According to PBE0, SiGe (R3m) has a computed band gap of 1.7 eV. In the lab, Si0.5Ge0.5 (alloy, amorphous) shows an optical gap of 1.43 eV (film, hydrogenated a-Si,Ge:H, about 50 at.% Ge, magnetron sputtered, Tauc plot).

According to TPSS, orthorhombic InGa$_{2}$AlSb$_{4}$ (Pmm2) (P = 2 GPa) has a computed band gap of 0.5 eV.

At the HSE06@PBE level, CdSnO2 (P4mm) (on the lattice of PbSnO2) (remark: doubtful: the step to a band edge, which was taken from another method's bands, may not hold here) shows a computed band gap of 1.1 eV.

At the GW (G0W0@PBE) level, orthorhombic OsSnS (Pmn2$_{1}$) shows a computed band gap of 0.8 eV.

At the GW (G0W0@PBEsol) level, alpha-germanium telluride shows a computed band gap of 0.4 eV. As measured, GeTe (R3m) has an optical gap of 0.5 eV.

At the PBE0@PBE level, CuPt-ordered Ga2PAs (R3m) (-1% uniaxial strain along [11-20]) shows a computed band gap of 2.1 eV. Experimentally, unstrained Ga2PAs (alloy, F-43m) has a band gap of 2.0 eV (300 K).

According to optB86b-vdW, β-tungsten monoboride has a computed band gap of 0.0 eV. Experimentally, WB (Cmcm) has a band gap of 0 eV (β, orthorhombic Bf CrB-type, metallic, no gap).

According to DFT (LDA), trigonal lithium zirconium nitride (Li$_{2}$ZrN$_{2}$) (P$\bar{3}$m1) (-1.5% [11$\bar{2}$0] uniaxial strain) has a computed band gap of 1.6 eV.

At the PBE0@PBE level, monoclinic Zn$_{2}$InAl$_{3}$O$_{8}$ (Cm) (remark: doubtful: the step to a band edge, which was taken from another method's bands, may not hold here) shows a computed band gap of 4.7 eV.

At the PBE0@PBE level, tetragonal BaCaW$_{2}$O$_{8}$ (I$\bar{4}$) shows a computed band gap of 6.8 eV.

At the DFT-PBEsol level, tetragonal beryllium sulfide (BeS) (P4$_{2}$/mnm) shows a computed band gap of 3.1 eV. When BeS (F-43m) is measured, the band gap is 5.5 eV.

According to DFT (LDA), Pb2FeTaO6 (P4/mmm) (remark: not the ground state) has a computed band gap of 0.0 eV.

According to DFT-PBE, Cd3Ga2SnO8 (Cm) (-1% biaxial strain in the (100) plane) has a computed band gap of 0.4 eV.

At the hybrid DFT (HSE06) level, a sheet of WMoS2Se2 (-0.8% biaxial strain in its plane) shows a computed band gap of 2.3 eV.

According to DFT-PBE, cubic BST50 (BaSrTi$_{2}$O$_{6}$) (Fm$\bar{3}$m) (-4.5% [111] uniaxial strain) has a computed band gap of 1.6 eV. Measurements on Ba0.5Sr0.5TiO3 (alloy, Pm-3m) find an optical gap of 3.2 eV (film, spin-coated at 8000 rpm on Si, annealed at 850 C, Tauc plot from reflectance).

According to DFT-PBEsol, trigonal PbSiC$_{2}$ (P3m1) has a computed band gap of 0.3 eV.

At the PBE+rVV10L level, a freestanding sheet of ZrTiS$_{2}$Se$_{2}$ shows a computed band gap of 0.0 eV.

According to DFT-PBEsol, trigonal ordered MgS0.25Se0.25Te0.5 (No. 156) has a computed band gap of 1.7 eV.

According to PBE0@PBE, monoclinic SnGe$_{5}$ (P2$_{1}$) (remark: doubtful: the step to a band edge, which was taken from another method's bands, may not hold here) has a computed band gap of 1.2 eV.

According to DFT-PBE, trigonal AlBN$_{2}$ (P3m1) has a computed band gap of 4.2 eV.

At the DFT (r2SCAN) level, trigonal Co$_{2}$N$_{3}$ (P$\bar{3}$m1) shows a computed band gap of 0.0 eV.

At the HSEsol level, ordered SnSe0.25S0.25Te0.5 (P2/m) (on the lattice of Pb4SeSTe2) shows a computed band gap of 0.0 eV.

According to rev-vdW-DF2, hcp Pd (P63/mmc) has a computed band gap of 0.0 eV. Experimentally, Pd (Fm-3m) has a band gap of 0 eV (a metal, no gap).

According to HSE06@PBE, hexagonal boron phosphide (BP) (P$\bar{6}$m2) has a computed band gap of 1.1 eV. Experiment gives BP (F-43m) a band gap of 2.0 eV (300 K).

At the PBE+D3(BJ) level, α-lead(II) oxide shows a computed band gap of 1.2 eV. Experimentally, it has a band gap of 1.9 eV (tetragonal, indirect).

At the PBE0 level, tetragonal CdHgSe$_{2}$ (P$\bar{4}$m2) shows a computed band gap of 1.0 eV.

At the DFT-PBEsol level, cubic HfCd$_{2}$ (Fd$\bar{3}$m) shows a computed band gap of 0.0 eV.

According to DFT-PBE, monoclinic YScAl$_{2}$O$_{6}$ (P2$_{1}$/c) has a computed band gap of 3.3 eV.

At the PBE0 level, orthorhombic HfZr$_{3}$O$_{8}$ (Pmmm) (P = 3 GPa) shows a computed band gap of 5.8 eV.

According to HSE06@PBE, monoclinic SnMoO$_{5}$ (P2$_{1}$/m) (under biaxial strain of +1.6% in the (001) plane) has a computed band gap of 4.1 eV.

According to hybrid DFT (HSE06), rhombohedral SnGeTe$_{2}$ (R$\bar{3}$m) has a computed band gap of 0.3 eV.

At the optB88-vdW level, monoclinic Ge$_{5}$Se$_{4}$Te (C2/m) (P = 1.5 GPa) (remark: doubtful: the gap is so narrow that the bands may be crossed or inverted) shows a computed band gap of 0.1 eV.